First-principles data

When C6H8O5 in P2/c (at 3 GPa) is calculated with HSE06+D3, the calculated min. direct gap is 4.299 eV. We ran DFT-r2SCAN on HfZrTiRuN4 in P2/m and found that its shortest Ru nearest-neighbour distance is 2.195 Å and its first-shell Ru bond distance (max.) is 2.202 Å. We ran SevenNet-0 (machine-learned potential) on Ti2CoRuSi2 in R3m (remark: doubtful: it relaxed to a cell whose proportions differ from the given one's by over 8%) and found that its volume per atom is 14.0 Å3/atom. When AlTiTaO6 in P42nm is calculated with mBJ, the m_e* is 2.20 m_e. When Hf2Zr2CN3 in P3m1 is calculated with MACE-MPA-0 (machine-learned potential) (remark: without LO-TO splitting), the highest Γ-point phonon frequency is 631 1/cm. When LaMnNP in P4/nmm (no spin) is calculated with RPA@PBEsol (remark: doubtful: it includes the strain energy of another functional's geometry), the ΔE vs. FM start is 69.89 meV per Mn atom. When NaUO4 in R-3m (+2.4% biaxial strain in the (0001) plane) is calculated with DFT-r2SCAN, the volume per atom is 13.6 Å3/atom. When unstrained NaUO4 (R-3m) is measured, the volume is 13.28 Å³/atom (diffraction). We ran EV93 on USiO4 in I41/amd and found that its magnetic moment is 0.33 Bohr magnetons per atom.